DFT results

NiAs-type niobium monosulfide, -1% uniaxial strain along [1-100]; DFT-PBEsol; mean atomic volume: 15 Å^3/atom [experiment: unstrained NbS (P63/mmc): volume 15.42 Å³/atom (diffraction)]
Pt5Ni (P4/mmm, No. 123); PET-OMat-S (machine-learned potential); mean atomic volume: 15 Å^3/atom
Ge3Si2 (R-3m, No. 166); DFT-PBEsol; mean atomic volume: 22 Å^3/atom
Li2NaZnF6 (I4/m); DFT-r2SCAN; mean atomic volume: 12 Å^3/atom
GdIrSi3 (I4mm); DFT-PBEsol; mean atomic volume: 17 Å^3/atom
LaSc2In3 (P4/mmm, No. 123); PET-OMat-S (machine-learned potential); mean atomic volume: 25 Å^3/atom
Pt3Se4Te2 (P3m1, No. 156), at 2 GPa; DFT (LDA); mean atomic volume: 20 Å^3/atom
CdCu2O3 (Pmmn, No. 59); BEEF-vdW; mean atomic volume: 13 Å^3/atom
Hg2SSe (I-42d, No. 122); Stillinger-Weber (force field); mean atomic volume: 27 Å^3/atom
Ge4S2SeTe (I-4m2, No. 119), at 1.5 GPa; r2SCAN+rVV10; mean atomic volume: 21 Å^3/atom
TaPt3 (Pm-3m); WC; mean atomic volume: 16 Å^3/atom [experiment: TaPt3 (Pmmn): volume 15.39 Å³/atom (diffraction)]
Mg2HgZnTe4 (I-42m, No. 121); DFT-r2SCAN; mean atomic volume: 33 Å^3/atom
NaAlSnTe4 (I-4, No. 82); SCAN; mean atomic volume: 37 Å^3/atom
HfCoNiSi3 (R3m, No. 160), -1% biaxial strain in the (0001) plane; TM; mean atomic volume: 14 Å^3/atom
TiVGe (P4/nmm, No. 129); mBEEF; mean atomic volume: 15 Å^3/atom
TiHfZr2 (P4/mmm, No. 123); PET-OMat-S (machine-learned potential); mean atomic volume: 21 Å^3/atom
1T-TaSe2 (P-3m1), +2% uniaxial strain along [1-100]; HSE06+D3(BJ); mean atomic volume: 20 Å^3/atom [experiment: unstrained TaSe2 (P63/mmc): volume 21.75 Å³/atom (diffraction)]
Pb5CdS6 (C2/m, No. 12); DFT-r2SCAN; mean atomic volume: 26 Å^3/atom
Cs2TeO4 (cesium tellurate) (I4/mmm, No. 139); PET-OMat-S (machine-learned potential); mean atomic volume: 19 Å^3/atom
SnPbInI7 (Cm, No. 8); PET-OMAD-S (machine-learned potential); mean atomic volume: 37 Å^3/atom
D019 WIr3; TPSS; mean atomic volume: 14 Å^3/atom [experiment: volume 14.35 Å³/atom (diffraction)]
Cs2AcLaSe2S2 (P2/m, No. 10); rev-vdW-DF2; mean atomic volume: 35 Å^3/atom
Sc2SiO5 (scandium oxyorthosilicate) (Cmc21, No. 36); MACE-MPA-0 (machine-learned potential); mean atomic volume: 12 Å^3/atom
B2NP (Pmn21, No. 31); PET-OMAD-S (machine-learned potential); mean atomic volume: 9 Å^3/atom